Computed values

Calculations on triclinic H2AlCl5 (space group No. 1) with HSE06+D3 yield a computed minimum direct energy gap of 6.904 eV. With r2SCAN, we obtain for tetragonal AgAlSe2 (space group No. 115) (-0.75% biaxial strain in the (001) plane) a computed minimum direct energy gap of 1.339 eV. When unstrained AgAlSe2 (I-42d) is measured, the band gap is 2.7 eV (powder, diffuse reflectance). With Hartree-Fock, we obtain for rhombohedral CdZn4S3Se2 (space group No. 160) a computed minimum direct energy gap of 8.131 eV. With HSE06, we obtain for GaAl2P2Sb (space group I-4m2) (at 3 GPa) a computed minimum direct energy gap of 1.732 eV. With GW (G₀W₀@HSE06), we obtain for orthorhombic Mg3ZnO4 (space group No. 65) (-2% biaxial strain in the (001) plane) a computed minimum direct energy gap of 6.856 eV. With HSE06, we obtain for orthorhombic Sc2AlN3 (space group No. 47) a computed minimum direct energy gap of 1.470 eV. Calculations on h-BN (+1.2% biaxial strain in the (0001) plane) with HSE06 yield a computed minimum direct energy gap of 5.885 eV. When BN (hexagonal (h-BN), P63/mmc) is measured, the smallest direct gap is 6.4 eV (film, 300 K, photocurrent spectroscopy). With GW (G₀W₀@r²SCAN), we obtain for monoclinic MgCd5S4Se2 (space group No. 8) a computed minimum direct energy gap of 2.349 eV.